Simulation summary

Within rVV10, delafossite ScCuO2 in R-3m (-0.8% uniaxial strain along [1-100]) is found to have a computed band gap Eg of 2.23 eV. Measurements on unstrained ScCuO2 (3-layer polytype, R-3m) find an optical gap of 3.88 eV (powder, UV-vis absorption spectra).